crystal; symmetry; system; measured; theory; remark; result
CaCoS2O8; C2/m; neutral O vacancy (site 2 of 3), 36-atom cell; -; r²SCAN; -; "net spin magnetic moment per cell 9 μB; maximum site-projected spin moment 2.653 μB"
lanthanum gold nitride (LaAuN); P4/nmm; (100) face, slab thickness = 5.5 Å; -; HSE; doubtful: it includes the strain energy of another functional's geometry; surface energy per unit area 1.37 J/m2
Sr-Pd-Ag compound SrPd4Ag; F-43m; -; -; HSE; -; average DOS within approximately ±0.4 eV of the Fermi level 0.457 states/eV per atom
L10 PtNi; -; Cd_{Pt}, 25% Cd-doped; -; vdW-DF-cx+SOC; -; largest orbital moment magnitude on any atom 0.037 μB
Pd-Pt-Al compound Pd9PtAl4; P1; dopants on mutually distant sites; -; r²SCAN+D3(BJ); -; average DOS within approximately ±0.4 eV of the Fermi level 0.343 states/eV per atom
Ta-Cr compound Ta7Cr6; -; thin (10-11)-oriented layer, thickness ~8 Å, Co replacing the outermost Cr atoms; -; r²SCAN; doubtful; "average DOS within approximately ±0.2 eV of the Fermi level 0.996 states/eV per atom; spin polarisation of the electronic states near the Fermi level -5.64 %; maximum site-projected spin moment 1.471 μB"
Ti-W-Ru compound Ti5WRu6; -; thin (001)-oriented layer, approximately 13 Å thick, {110} in cubic notation; -; SG4; -; average DOS within approximately ±0.2 eV of the Fermi level 0.625 states/eV per atom
Ba3Hf2ZrO9; P-3m1; neutral O vacancy (next to 1 Hf and 1 Zr), 45-atom cell, from the pure elements; -; HSE; doubtful: it includes the strain energy of another functional's geometry; E_f 6.73 eV
double perovskite OsYBa2O6; -; -; ordered moment = 1.65 μB (cubic ordered double perovskite, for Os, 3.5 K, magnetic neutron powder diffraction); HSE; "not the ground state; doubtful: differences from other cells or methods may come from unequal k-meshes, smearings or other settings"; maximum site-projected spin moment 1.671 μB
Be2SeTe(110); I-42d; slab thickness = 5.7 Å; -; HSE03; -; ionization potential (IP) 6.12 eV
Pb2SnP2Se6; P3; -; -; GGA-PBEsol; -; "Hill-averaged shear modulus GH 10.34 GPa; VRH Young's modulus 28.42 GPa; max. Γ phonon freq. (computed cell) 365.6 1/cm; energy relative to the composition-weighted average of Sn3P2Se6 and Pb3P2Se6 in their P-3 forms 3.466 meV atom⁻¹; Voigt-Reuss-Hill Poisson ratio ν_VRH 0.374; aggregate compressional wave velocity VP 2.957 km s⁻¹"
Zr-Pd-Cu compound ZrPd2Cu; I4/mmm; (100) face, slab thickness = 7.9 Å; -; BEEF-vdW; -; calculated band gap 0.00 eV
hR24-WB3; R-3m; V substituting for W, 12.5% V; -; LDA; -; average DOS within approximately ±0.4 eV of the Fermi level 0.096 states/eV per atom
Ag3BrI2; Imm2; -; -; GGA-PBEsol; -; electron effective mass 0.16 mₑ
indium gallium selenide (In7GaSe8); Cm; -; -; MACE-MPA-0+D3(BJ) (machine-learned potential); -; incompressibility 28 GPa
Mg-Pt-Al compound Mg4Pt5Al; P4/mmm; In_{Al}, substituted fraction x = 1/4; -; GGA-PBEsol; -; ΔE_sub 1.83 eV